Simulation summary

- monoclinic WZnSe4 (P2/c, No. 13): DFT (PBEsol) volume 21.8 Å³/atom
- monoclinic C2H5F6N2Sb (P21/c, No. 14): r2SCAN+D4 volume 10.9 Å³/atom; vs measured: volume = 11.39 Å³/atom (143 K, diffraction)